DFT results

crystal & symmetry & case & method & average volume per atom [Å3/atom] & experiment \\
\hline
Hf2O & P42/mnm & - & PBEsol & 15 & - \\
Al2 In3 P2 Sb3 & R3m & - & SOGGA & 28 & - \\
Mn$_3$CoFe$_6$Ni$_6$ intermetallic & I4mm & +3% uniaxial strain parallel to [001] & r2SCAN & 12 & - \\
indium sulfide (In$_3$S$_4$) & Fd$\bar{3}$m & - & PBEsol & 24 & volume 22.02 Å³/atom (diffraction) \\